r2SCAN meta-GGA run on NbZrRuN2 in R3m, rhombohedral, -1% uniaxial strain along [0001] finished: volume = 12.4 Å³/atom
r2SCAN+D3(BJ) run on S in I4/mmm, tetragonal finished: volume = 22.3 Å³/atom; vs experimental value: S (Fddd): volume 25.52 Å³/atom (diffraction)